Calculations on zircon-type BVO with HSE06, corrected for spin-orbit coupling yield an energy of formation of -1.9 eV/atom. With an optimally tuned hybrid, we obtain for zinc blende aluminum phosphide (space group F-43m, No. 216) (structure relaxed at the r²SCAN level) a computed least direct gap of 4.44 eV. When it is measured, the smallest direct gap is 3.58 eV (zincblende, 300 K). Calculations on half-Heusler LuPtBi with BEEF-vdW yield a longitudinal speed of sound of 3.26 km/s, a transverse speed of sound of 1.71 km/s and a Debye temperature of 194 K. In experiments on LuPtBi (F-43m), the Debye temperature is 190 K (cubic half-Heusler, calorimetric, specific heat). Calculations on trigonal Se (space group P3221) with revPBE (remark: it relaxed far from the starting structure) yield a volume of 64 Å³/atom. As measured, it has a volume of 27.10 Å³/atom (diffraction). With G0W0 from PBE, we obtain for CsYCdSe<sub>3</sub> (space group Cmcm, No. 63) (after r2SCAN+rVV10 structural relaxation) a computed band gap of 3.5 eV. Experimentally, it has an optical gap of 2.54 eV (for light along the 11.1 Å axis, at an unstated temperature, by optical absorption, on a single crystal). Calculations on TlCl (space group Pm-3m) with r²SCAN+rVV10 yield an elastic constant C33 of 51.1 GPa, an elastic constant C44 of 12.6 GPa and an elastic constant C66 of 12.6 GPa. Experiment gives TlCl (Pm-3m) a C44 of 7.6 GPa (single crystal). Calculations on δ-molybdenum mononitride (space group P6<sub>3</sub>mc, No. 186) with optB86b-vdW yield a volume of 10 Å³/atom. Experiment gives it a volume of 10.01 Å³/atom (diffraction). Calculations on RTP (rubidium titanyl phosphate) with HSE06 hybrid DFT yield a lattice constant a of 12.990 Å, a lattice constant b of 6.524 Å and a lattice constant c of 10.548 Å. In experiments on RbTiO(PO4) (Pna21), a = 12.995, b = 6.518, c = 10.582 Å (diffraction, on the paper's own axes). With vdW-DF3-opt2, we obtain for L10 FePt (space group P4/mmm) an energy of formation of -0.2 eV/atom. In the lab, FePt (P4/mmm) shows a formation enthalpy of -45.9 kJ/mol (give or take 0.02). Calculations on dicalcium ferrite (Ca<sub>2</sub>Fe<sub>2</sub>O<sub>5</sub>) (space group Pnma, No. 62) with r²SCANh yield an isotropic shear modulus of 62.6 GPa, an isotropic Young's modulus of 164 GPa, an isotropic Poisson's ratio of 0.308, an elastic constant C11 of 219 GPa, an elastic constant C12 of 97.0 GPa and an elastic constant C13 of 97.0 GPa. Calculations on LiGdF4 (space group I41/a) with DFT-LDA yield a lattice constant a of 5.108 Å and a lattice constant c of 10.753 Å. With RPBE, we obtain for yttrium tetraboride (YB<sub>4</sub>) (space group P4/mbm, No. 127) a lattice constant a of 7.148 Å and a lattice constant c of 4.049 Å. Measurements on YB4 (P4/mbm) find a = 7.086, c = 4.012 Å (tetragonal). With r²SCAN+rVV10, we obtain for EuIrGe<sub>3</sub> (space group I4mm, No. 107) an isotropic shear modulus of 49.7 GPa, an isotropic Young's modulus of 129 GPa, an isotropic Poisson's ratio of 0.298, an elastic constant C11 of 183 GPa, an elastic constant C12 of 54.2 GPa and an elastic constant C13 of 76.4 GPa. With r²SCAN+D3, we obtain for wulfenite (lead molybdate) (space group I4<sub>1</sub>/a, No. 88) (remark: D3 may have made this false) an isotropic shear modulus of 27.3 GPa, an isotropic Young's modulus of 73.3 GPa, an isotropic Poisson's ratio of 0.341, an elastic constant C11 of 116 GPa, an elastic constant C12 of 73.0 GPa and an elastic constant C13 of 55.0 GPa. As measured, PbMoO4 (I41/a) has a shear modulus of 24.5 GPa (wulfenite, single crystal, 298 K, isotropic average), a Young's modulus of 66 GPa, a Poisson's ratio of 0.348 (298 K, Hill average from single-crystal elastic constants, ultrasonic pulse), a C11 of 109 GPa (ultrasound velocities), a C12 of 63 GPa (wulfenite, single crystal, 298 K) and a C13 of 52.8 GPa (experiment of Coquin 1971). Calculations on cubic cesium tin trichloride (space group Pm-3m, No. 221) (after r2SCAN+rVV10 structural relaxation) with r²SCANh yield a computed least direct gap of 1.18 eV. As measured, it has a band gap of 2.83 eV (cubic perovskite, powder, 300 K, UV-visible diffuse reflectance). Calculations on CdI2-type magnesium iodide with PBE+D3 yield a computed least direct gap of 3.76 eV.